formula  space group  theory  remark  result  expt.
GeS2  No. 137  r²SCAN+D4  -  lattice thermal conductivity along a at 300 K by the Boltzmann equation in r2SCAN 38.86 W/(m K); lattice thermal conductivity along b at 300 K by the Boltzmann equation in r2SCAN 38.86 W/(m K); lattice thermal conductivity along c at 300 K by the Boltzmann equation in r2SCAN 1.13 W/(m K); share of the heat-carrying phonons' scattering that is by four-phonon collisions at 300 K by the Boltzmann equation in r2SCAN 9.0 %; free path beyond which half of the heat is carried at 300 K by the Boltzmann equation in r2SCAN 55.9 nm; mean lattice thermal conductivity with one isotope of each element at 300 K by the Boltzmann equation in r2SCAN 27.77 W/(m K)  -
MgCdZn2O4  I-42m  r2SCAN  -  lattice thermal conductivity along a at 300 K by the Boltzmann equation in r2SCAN 15.38 W/(m K); lattice thermal conductivity along b at 300 K by the Boltzmann equation in r2SCAN 15.38 W/(m K); lattice thermal conductivity along c at 300 K by the Boltzmann equation in r2SCAN 11.81 W/(m K); free path beyond which half of the heat is carried at 300 K by the Boltzmann equation in r2SCAN 113.8 nm; mean lattice thermal conductivity with one isotope of each element at 300 K by the Boltzmann equation in r2SCAN 14.85 W/(m K); share of the heat-carrying phonons' scattering that is by four-phonon collisions at 300 K by the Boltzmann equation in r2SCAN 9.0 %  -
Ga4SnSb2Te  No. 121  r²SCAN+rVV10  -  lattice thermal conductivity along a at 300 K by the Boltzmann equation in r2SCAN 14.96 W/(m K); lattice thermal conductivity along b at 300 K by the Boltzmann equation in r2SCAN 14.96 W/(m K); lattice thermal conductivity along c at 300 K by the Boltzmann equation in r2SCAN 13.39 W/(m K); free path beyond which half of the heat is carried at 300 K by the Boltzmann equation in r2SCAN 194.3 nm; mean lattice thermal conductivity with one isotope of each element at 300 K by the Boltzmann equation in r2SCAN 14.69 W/(m K); share of the heat-carrying phonons' scattering that is by four-phonon collisions at 300 K by the Boltzmann equation in r2SCAN 12.4 %  -
Li2SiSe3  Cmc21  r2SCAN  -  lattice thermal conductivity along a at 300 K by the Boltzmann equation in r2SCAN 2.74 W/(m K); lattice thermal conductivity along b at 300 K by the Boltzmann equation in r2SCAN 3.35 W/(m K); lattice thermal conductivity along c at 300 K by the Boltzmann equation in r2SCAN 4.06 W/(m K); free path beyond which half of the heat is carried at 300 K by the Boltzmann equation in r2SCAN 80.8 nm; mean lattice thermal conductivity with one isotope of each element at 300 K by the Boltzmann equation in r2SCAN 3.46 W/(m K); share of the heat-carrying phonons' scattering that is by four-phonon collisions at 300 K by the Boltzmann equation in r2SCAN 14.8 %  -
Ba3SrZn2W2O12  No. 160  r2SCAN  -  lattice thermal conductivity along a at 300 K by the Boltzmann equation in r2SCAN 2.30 W/(m K); lattice thermal conductivity along b at 300 K by the Boltzmann equation in r2SCAN 2.30 W/(m K); lattice thermal conductivity along c at 300 K by the Boltzmann equation in r2SCAN 2.34 W/(m K); free path beyond which half of the heat is carried at 300 K by the Boltzmann equation in r2SCAN 6.5 nm; mean lattice thermal conductivity with one isotope of each element at 300 K by the Boltzmann equation in r2SCAN 2.32 W/(m K); share of the heat-carrying phonons' scattering that is by four-phonon collisions at 300 K by the Boltzmann equation in r2SCAN 21.3 %  -
BaV3O8  No. 11  r2SCAN  without scattering by spins  lattice thermal conductivity along a at 300 K by the Boltzmann equation in r2SCAN 1.31 W/(m K); lattice thermal conductivity along b at 300 K by the Boltzmann equation in r2SCAN 2.10 W/(m K); lattice thermal conductivity along c at 300 K by the Boltzmann equation in r2SCAN 0.93 W/(m K); mean lattice thermal conductivity with one isotope of each element at 300 K by the Boltzmann equation in r2SCAN 1.44 W/(m K); lattice thermal conductivity in its best direction at 300 K by the Boltzmann equation in r2SCAN 2.10 W/(m K)  -
BaRuO4  I41/a  r2SCAN  without scattering by spins  lattice thermal conductivity along a at 300 K by the Boltzmann equation in r2SCAN 1.54 W/(m K); lattice thermal conductivity along b at 300 K by the Boltzmann equation in r2SCAN 1.54 W/(m K); lattice thermal conductivity along c at 300 K by the Boltzmann equation in r2SCAN 1.29 W/(m K); mean lattice thermal conductivity with one isotope of each element at 300 K by the Boltzmann equation in r2SCAN 1.46 W/(m K); lattice thermal conductivity in its best direction at 300 K by the Boltzmann equation in r2SCAN 1.54 W/(m K)  -
MgZn3Se4  No. 215  r2SCAN  -  lattice thermal conductivity along a at 300 K by the Boltzmann equation in r2SCAN 13.24 W/(m K); lattice thermal conductivity along b at 300 K by the Boltzmann equation in r2SCAN 13.24 W/(m K); lattice thermal conductivity along c at 300 K by the Boltzmann equation in r2SCAN 13.24 W/(m K); free path beyond which half of the heat is carried at 300 K by the Boltzmann equation in r2SCAN 104.9 nm; mean lattice thermal conductivity with one isotope of each element at 300 K by the Boltzmann equation in r2SCAN 13.96 W/(m K); share of the heat-carrying phonons' scattering that is by four-phonon collisions at 300 K by the Boltzmann equation in r2SCAN 15.6 %  -
Ca3(BO3)As  No. 194  r2SCAN  -  lattice thermal conductivity along a at 300 K by the Boltzmann equation in r2SCAN 3.05 W/(m K); lattice thermal conductivity along b at 300 K by the Boltzmann equation in r2SCAN 3.05 W/(m K); lattice thermal conductivity along c at 300 K by the Boltzmann equation in r2SCAN 3.38 W/(m K); free path beyond which half of the heat is carried at 300 K by the Boltzmann equation in r2SCAN 16.0 nm; mean lattice thermal conductivity with one isotope of each element at 300 K by the Boltzmann equation in r2SCAN 3.20 W/(m K); share of the heat-carrying phonons' scattering that is by four-phonon collisions at 300 K by the Boltzmann equation in r2SCAN 11.0 %  -
SrGa2N2  No. 166  r2SCAN  -  lattice thermal conductivity along a at 300 K by the Boltzmann equation in r2SCAN 14.41 W/(m K); lattice thermal conductivity along b at 300 K by the Boltzmann equation in r2SCAN 14.41 W/(m K); lattice thermal conductivity along c at 300 K by the Boltzmann equation in r2SCAN 15.89 W/(m K); free path beyond which half of the heat is carried at 300 K by the Boltzmann equation in r2SCAN 35.4 nm; mean lattice thermal conductivity with one isotope of each element at 300 K by the Boltzmann equation in r2SCAN 15.28 W/(m K); share of the heat-carrying phonons' scattering that is by four-phonon collisions at 300 K by the Boltzmann equation in r2SCAN 5.4 %  -
Bi2SeS2  No. 166  r²SCAN+rVV10  -  lattice thermal conductivity along a at 300 K by the Boltzmann equation in r2SCAN 3.11 W/(m K); lattice thermal conductivity along b at 300 K by the Boltzmann equation in r2SCAN 3.11 W/(m K); lattice thermal conductivity along c at 300 K by the Boltzmann equation in r2SCAN 0.92 W/(m K); free path beyond which half of the heat is carried at 300 K by the Boltzmann equation in r2SCAN 31.1 nm; mean lattice thermal conductivity with one isotope of each element at 300 K by the Boltzmann equation in r2SCAN 2.39 W/(m K); share of the heat-carrying phonons' scattering that is by four-phonon collisions at 300 K by the Boltzmann equation in r2SCAN 8.6 %  Bi2SeS2 (Pnma): thermal conductivity = 0.87 W/(m K) (polycrystal, 99% dense, 295 K, less the electrons' part, laser flash), thermal conductivity = 0.72 W/(m K) (polycrystal, 98% dense, 295 K, less the electrons' part, laser flash)
SrCa2O3  No. 164  r2SCAN  -  lattice thermal conductivity along a at 300 K by the Boltzmann equation in r2SCAN 9.52 W/(m K); lattice thermal conductivity along b at 300 K by the Boltzmann equation in r2SCAN 9.52 W/(m K); lattice thermal conductivity along c at 300 K by the Boltzmann equation in r2SCAN 8.25 W/(m K); free path beyond which half of the heat is carried at 300 K by the Boltzmann equation in r2SCAN 32.1 nm; mean lattice thermal conductivity with one isotope of each element at 300 K by the Boltzmann equation in r2SCAN 9.18 W/(m K); share of the heat-carrying phonons' scattering that is by four-phonon collisions at 300 K by the Boltzmann equation in r2SCAN 6.4 %  -
MgSnO3  No. 161  r2SCAN  -  lattice thermal conductivity along a at 300 K by the Boltzmann equation in r2SCAN 16.54 W/(m K); lattice thermal conductivity along b at 300 K by the Boltzmann equation in r2SCAN 16.54 W/(m K); lattice thermal conductivity along c at 300 K by the Boltzmann equation in r2SCAN 20.50 W/(m K); free path beyond which half of the heat is carried at 300 K by the Boltzmann equation in r2SCAN 90.5 nm; mean lattice thermal conductivity with one isotope of each element at 300 K by the Boltzmann equation in r2SCAN 18.35 W/(m K); share of the heat-carrying phonons' scattering that is by four-phonon collisions at 300 K by the Boltzmann equation in r2SCAN 3.0 %  MgSnO3 (phase not stated): thermal conductivity = 0.0761 W/(cm K) (317.3 K, bulk density 5.18 g/cm3, water absorption 0.26%)
LuTa3O9  P21/m  r2SCAN  -  lattice thermal conductivity along a at 300 K by the Boltzmann equation in r2SCAN 4.75 W/(m K); lattice thermal conductivity along b at 300 K by the Boltzmann equation in r2SCAN 7.73 W/(m K); lattice thermal conductivity along c at 300 K by the Boltzmann equation in r2SCAN 4.77 W/(m K); free path beyond which half of the heat is carried at 300 K by the Boltzmann equation in r2SCAN 18.3 nm; mean lattice thermal conductivity with one isotope of each element at 300 K by the Boltzmann equation in r2SCAN 5.75 W/(m K); share of the heat-carrying phonons' scattering that is by four-phonon collisions at 300 K by the Boltzmann equation in r2SCAN 6.4 %  -
CuGaGeTe4  I-4  r2SCAN  -  lattice thermal conductivity along a at 300 K by the Boltzmann equation in r2SCAN 4.96 W/(m K); lattice thermal conductivity along b at 300 K by the Boltzmann equation in r2SCAN 4.96 W/(m K); lattice thermal conductivity along c at 300 K by the Boltzmann equation in r2SCAN 4.91 W/(m K); free path beyond which half of the heat is carried at 300 K by the Boltzmann equation in r2SCAN 81.3 nm; mean lattice thermal conductivity with one isotope of each element at 300 K by the Boltzmann equation in r2SCAN 5.06 W/(m K); share of the heat-carrying phonons' scattering that is by four-phonon collisions at 300 K by the Boltzmann equation in r2SCAN 8.1 %  -
GaAl2P3  No. 9  r2SCAN  -  lattice thermal conductivity along a at 300 K by the Boltzmann equation in r2SCAN 38.48 W/(m K); lattice thermal conductivity along b at 300 K by the Boltzmann equation in r2SCAN 35.44 W/(m K); lattice thermal conductivity along c at 300 K by the Boltzmann equation in r2SCAN 40.09 W/(m K); free path beyond which half of the heat is carried at 300 K by the Boltzmann equation in r2SCAN 376.7 nm; mean lattice thermal conductivity with one isotope of each element at 300 K by the Boltzmann equation in r2SCAN 38.74 W/(m K); share of the heat-carrying phonons' scattering that is by four-phonon collisions at 300 K by the Boltzmann equation in r2SCAN 5.0 %  -